| Crystal | Space group | System | experimental value | Theory | Remark | Result |
|---|---|---|---|---|---|---|
| monoclinic Al4 Ge1 O8 | P2_1/c | - | - | the RPA on the volume (on r2SCAN's orbitals) | - | RPA equilibrium volume 8.72 Å3/atom |
| tetragonal zinc zirconium nitride ZnZrN2 | I4_1/amd | - | - | DFT (r2SCAN) | - | mean atomic volume 11.6 Å3/atom |
| monoclinic nickel gold sulfide NiAu4S3 | C2 | - | - | r2SCAN+rVV10 | - | mean atomic volume 20.1 Å3/atom |
| rhombohedral zinc antimonide ZnSb | R-3m | - | ZnSb (Pbca): formation enthalpy -15.8 kJ/mol (at 298 K, by drop solution calorimetry) | r2SCAN+D4 | - | enthalpy of formation 0.02 eV/atom |
| LaBO3 | Pnma | - | - | DD-r2SCANH with spin-orbit coupling | - | minimum direct energy gap less the fundamental gap with the dielectric-dependent hybrid DD-r²SCANH 0.04 eV |
| hexagonal MnPtGa | P6_3/mmc | - | - | DFT (r2SCAN) | - | modulus of rigidity (G) 48 GPa; modulus of elasticity 129 GPa |
| Hf3PtC2 | C2/m | - | - | DFT (r2SCAN) | - | enthalpy of formation -1.05 eV/atom |
| Y3BO3N2 | Pmmm | (011) surface | - | DFT (r2SCAN) | - | surface formation energy 0.79 J m-2 |
| orthorhombic magnesium iron indium oxide MgFeIn4O8 | P222_1 | - | - | r2SCAN+U | the magnetic order is undecided | net magnetization 0.00 μ_B/atom |
| BiInNbTe5 | P3 | - | - | r2SCAN+rVV10 | - | mass density 6.46 g/cc; signed distance to the hull of all other phases (positive above) 109 meV/atom; cohesive energy Ec 3.37 eV/atom; total DOS at the Fermi energy 0.27 per eV per atom |
| monoclinic Ge1 In2 N4 Zn1 | Pc | - | - | DFT (r2SCAN) | - | calculated Eg^dir 0.54 eV |
| hexagonal intermetallic HfMn2Be3 | P6/mmm | NM calculation | - | DFT (r2SCAN) | - | enthalpy of formation 0.12 eV/atom |
| monoclinic Cu3 Ge1 O9 Si2 | P2_1/m | - | - | r2SCAN+DMFT at 600 K, paramagnetic | - | largest long-lived local moment along one axis in paramagnetic DMFT 0.88 μ_B |
| MgFe2Ir4Al | P4/mmm | transition: Curie | - | r2SCAN linear response, Monte Carlo | - | linear-response Curie temperature TC 869 K |
| orthorhombic lanthanum tungsten oxide La2WO5 | Pmmm | - | - | DFT (r2SCAN) | - | enthalpy of formation -3.15 eV/atom |
| (112)-oriented monoclinic calcium titanium technetium oxide Ca2TiTcO6 surface | P2_1/c | - | - | DFT (r2SCAN) | - | surface formation energy 1.39 J m-2 |
| orthorhombic niobium germanide Nb5Ge4 | Pnma | - | - | DFT (r2SCAN) | - | modulus of rigidity (G) 73 GPa; modulus of elasticity 192 GPa |
| tetragonal barium zinc platinum telluride BaZnPtTe3 | P4/nmm | - | - | DFT (r2SCAN) | - | enthalpy of formation -0.85 eV/atom |
| (041)-oriented orthorhombic yttrium rhodium antimonide Y3Rh2Sb3 surface | Cmcm | - | - | DFT (r2SCAN) | - | surface formation energy 0.90 J m-2 |
| triclinic Al2 K3 Mn5 O16 Ti1 | P1 | - | - | hybrid DFT (HSE06) | - | calculated electronic band gap 2.38 eV |
| GaReI6 | P-1 | - | - | r2SCAN+rVV10 | - | largest site-resolved magnetic moment 0.67 μ_B; magnetization 0.00 T; energetic preference for ferromagnetism over the lowest-lying alternative ordering -10 meV per magnetic atom |
| cubic intermetallic Rh2FeAl | Fm-3m | - | - | DFT (r2SCAN) | - | mean atomic volume 13.3 Å3/atom |
| (114)-oriented tetragonal intermetallic WPt3 surface | I4/mmm | - | - | DFT (r2SCAN) | - | surface formation energy 2.34 J m-2 |
| Cs2Pt4Zn3 | Ibam | - | - | DFT (r2SCAN) | - | mean atomic volume 24.0 Å3/atom |